First-principles data

Formula, Space group, System, measured, Functional, Remark, Magnetic moment [μB per atom]
ScNi5, P6/mmm, -, -, r2SCAN meta-GGA, -, 0.3
RbFeTlF6, Imma, -, -, r2SCAN meta-GGA, -, 0.0
Fe6InO8, Fm-3m, -, -, PBE+U, -, 1.5
Ba2MnMoO6, I4/mmm, -, -, DFT (PBE), not the ground state, 0.5
L10 CoPt, P4/mmm, -, net moment = 1.2 μB/atom, DFT (PBE), -, 1.1
Hf2TiVO8, P2, uniaxial strain ∥ [010]: +1.2%, -, DFT (PBEsol), -, 0.1
Cs2AgCrCl6, P-3m1, uniaxial strain ∥ [11-20]: -1%, -, HSE06 hybrid DFT, -, 0.3
Mn3SnN, R-3m, -, "Mn3SnN (perovskite, Pm-3m): saturation moment per atom = 0.396 μB (ferromagnetic, per Mn atom)", DFT (PBE), -, 0.0
Mn3FeGe4, R3, 2 GPa, -, DFT (PBEsol), -, 0.9
AgCo2Sn, Pmm2, -, -, DFT (PBEsol), -, 0.6
Co2AgAu, P-6m2, "[1-100] axis strained by +2.25%, remaining dimensions unchanged", -, DFT (PBEsol), -, 0.9
RePdAgIn, F-43m, same cell size and shape as MnPdAgIn, -, DFT (PBE), -, 0.6
Mn2Ni3Au3, P-4m2, -, -, DFT (PBEsol), -, 1.1
LiFe2P2O8, Cm, -, -, PBE+U, -, 0.0
SnNiPF, P4/mmm, 12 GPa, -, DFT (PBE), -, 0.2
Hf3Ni2Ge3, Cmcm, -, -, DFT (PBE), -, 0.0
FeCo2Ni3, P2/m, ε_biax = +1.5% in the (001) plane, -, DFT-LDA, -, 1.3
bcc Fe, Im-3m, +0.75% uniaxial strain along [110], unstrained Fe (Im-3m): saturation moment per atom = 2.22 μB (from saturation magnetisation), SCAN, -, 2.5
NiCl2, -, sheet, -, revPBE, -, 0.7
TlMnF3, Pm-3m, -, -, r2SCANh, -, 0.0
CuBr2, -, two-dimensional structure, -, HSE06 hybrid DFT, doubtful, 0.3
YNi3Al4O12, Im-3, -, -, PBE+U, -, 0.1
MnTe, Cmcm, uniaxial strain ∥ [010]: +2.4%, -, DFT (PBEsol), -, 0.0
FeNiB2, Amm2, -, -, r2SCAN meta-GGA, -, 0.4